Q: What does vdW-DF3-opt2 give for Bi4Pd3Ce3 (I-43d)?
A: The magnetization M is 0.00 μB/atom.

Task: estimate the PBE+D3 result for Ca4GdO10B3 (Cm) (remark: in its own antiferromagnetic order).
Answer: magnetization M 0.00 μB/atom

Q: What does r²SCAN0 give for half-Heusler NiTiSb (remark: in its own antiferromagnetic order)?
A: The magnetization M is 0.00 μB/atom.

Experimentally, Cr2Sr3O8 (monoclinic, orbitally ordered, C2/c) has a saturation moment per atom of 0.1515 μB (single crystal, in a saturating field, 1.5 K, pulsed high-field magnetisation).
Task: estimate the r²SCAN+rVV10 result for Cr2Sr3O8 (R-3m).
Answer: magnetization M 0.15 μB/atom

Task: estimate the optB86b-vdW result for GdNO5H2 (P21) (remark: in its own antiferromagnetic order).
Answer: magnetization M 0.00 μB/atom

Q: What does HSE06 give for RhCeAs (Pnma)?
A: The magnetization M is 0.01 μB/atom.

Q: What does r²SCAN+U give for iseite (Mo3Mn2O8) (remark: in its own antiferromagnetic order)?
A: The magnetization M is 0.00 μB/atom.

Q: What does PBE give for Ce15B8N25 (R-3c)?
A: The magnetization M is 0.07 μB/atom.

Task: estimate the BLYP result for orthorhombic CrB.
Answer: magnetization M 0.00 μB/atom

Task: estimate the revPBE result for CsCl-type NiTi.
Answer: magnetization M 0.00 μB/atom

Task: estimate the PBE0 result for InTiPd2 (Fm-3m).
Answer: magnetization M 0.32 μB/atom

Q: What does LDA give for γ-Ni31Si12?
A: The magnetization M is 0.00 μB/atom.

Task: estimate the r²SCAN+D4 result for C16 Zr2Ni (I4/mcm).
Answer: magnetization M 0.00 μB/atom

Task: estimate the r²SCAN result for C15 Mo2Zr (Fd-3m).
Answer: magnetization M 0.00 μB/atom

Experiment gives Sn2Co3S2 (R-3m) a saturation moment per atom of 0.1243 μB (powder, magnetisation).
Task: estimate the r²SCAN result for Sn2Co3S2 (R-3m).
Answer: magnetization M 0.14 μB/atom

Task: estimate the PBE+D3 result for YbFe2O4 (R-3m) (remark: D3 may have made this false).
Answer: magnetization M 0.07 μB/atom